First-principles data

Experiment gives Mg2V2O7 (triclinic, P-1) a formation enthalpy of -2835.9 kJ/mol (298 K). At the DFT (r2SCAN) level, Mg2V2O7 [C2/m] shows a ΔE_f of -2.77 eV atom⁻¹.
According to GAM, CuAgCr₂Sn₂Se₈ [Imm2] has a ΔE_f of -0.24 eV atom⁻¹.
At the PET-OMat-S (machine-learned potential) level, MgRhSb [F4̄3m] shows a ΔE_f of -0.51 eV atom⁻¹.
According to DFT-LDA, TiTaCo₂Al₄ [P4mm] has a ΔE_f of -0.37 eV atom⁻¹.
At the r2SCAN+D4 level, a two-dimensional structure of SrCdAsI [R3̄m] (1 layer) shows a ΔE_f of -1.27 eV atom⁻¹.
At the rVV10 level, a two-dimensional structure of silicon monotelluride [Cmc2₁] (1 layer) shows a ΔE_f of 0.13 eV atom⁻¹.
Experiment gives CaTaN2 (R-3m) a formation enthalpy of -643.7 kJ/mol (powder, high-temperature oxide melt drop solution calorimetry). According to DFT-LDA, CaTaN₂ [R3̄m] (remark: doubtful: it includes the strain energy of another functional's geometry) has a ΔE_f of -1.90 eV atom⁻¹.
At the hybrid DFT (HSE06) level, ScPt₂Zn₂Ga₂ [R3̄m] (remark: doubtful: it includes the strain energy of another functional's geometry) shows a ΔE_f of -0.77 eV atom⁻¹.
At the LAK level, ordered Sr₁.₅Ca₁.₅Sn₅ [C2] (remark: doubtful: it includes the strain energy of another functional's geometry) shows a ΔE_f of -0.40 eV atom⁻¹.
At the DFT (r2SCAN) level, Ba2Cu2Cr2Te5S [Pm] shows a ΔE_f of -0.94 eV atom⁻¹.
According to SCAN+rVV10, V3S4 [C2/m] (remark: not the ground state; doubtful: it includes the strain energy of another functional's geometry) has a ΔE_f of -1.25 eV atom⁻¹.
According to r2SCAN+rVV10, TiMo₂TaS₈ [P6̄m2] has a ΔE_f of -1.19 eV atom⁻¹.
According to rVV10, Mo₂VReTe₈ [Pmm2] has a ΔE_f of -0.08 eV atom⁻¹.
At the WC level, Al₂SiTe [I4̄2d] shows a ΔE_f of -0.11 eV atom⁻¹.
According to DFT (r2SCAN), ScPtPdZn [I4̄m2] has a ΔE_f of -0.95 eV atom⁻¹.
According to DFT (r2SCAN), AgCd2GaSe4 [Cm] has a ΔE_f of -0.60 eV atom⁻¹.
According to r2SCAN+rVV10, Hf₃Ir₃Co₃AlIn₂ [Imm2] (remark: doubtful: it includes the strain energy of another functional's geometry) has a ΔE_f of -0.67 eV atom⁻¹.
At the DFT (r2SCAN) level, Rh₂In₂Sn [P3̄m1] shows a ΔE_f of -0.48 eV atom⁻¹.
At the DFT-LDA level, V₄Al₅ [I4/mmm] (remark: doubtful: it includes the strain energy of another functional's geometry) shows a ΔE_f of -0.17 eV atom⁻¹.
According to hybrid DFT (HSE06), TlAlPo₂ [I4/mcm] has a ΔE_f of -0.40 eV atom⁻¹.
According to DFT (PBEsol), Ba2MgSn6 [P-3m1] has a ΔE_f of -0.51 eV atom⁻¹.
According to SevenNet-l3i5 (machine-learned potential), Lu₄Hf₃O₁₂ [P1̄] has a ΔE_f of -3.66 eV atom⁻¹.
According to DFT (PBEsol), Ba₃In₂AsP₃ [Cm] has a ΔE_f of -0.79 eV atom⁻¹.
According to hybrid DFT (HSE06), La₈Sb₅S₃ [R3̄m] has a ΔE_f of -1.80 eV atom⁻¹.
At the MS2 level, Mg5S3TeSe [Imm2] (remark: doubtful: it includes the strain energy of another functional's geometry) shows a ΔE_f of -1.34 eV atom⁻¹.
According to hybrid DFT (HSE06), NbRu₃Co₂Al₄ [P4mm] (remark: doubtful: it includes the strain energy of another functional's geometry) has a ΔE_f of -0.59 eV atom⁻¹.
According to DFT (PBEsol), Ge₂SnSi₂C₃ [P1] has a ΔE_f of 0.42 eV atom⁻¹.
At the DFT-LDA level, CsAlSe2 [C2/c] (remark: doubtful: it includes the strain energy of another functional's geometry) shows a ΔE_f of -1.16 eV atom⁻¹.
According to SevenNet-0 (machine-learned potential), Ag2IrBr6 [R-3] (remark: doubtful: it includes the strain energy of another functional's geometry) has a ΔE_f of -0.41 eV atom⁻¹.
According to DFT (r2SCAN), Zr2TiNb2N5 [I4mm] has a ΔE_f of -1.59 eV atom⁻¹.
At the PET-OMat-S (machine-learned potential) level, Cd₂GeAs₄ [Pnma] shows a ΔE_f of -0.08 eV atom⁻¹.
According to hybrid DFT (HSE06), Hf₃Ti₄CN₆ [R3m] has a ΔE_f of -1.67 eV atom⁻¹.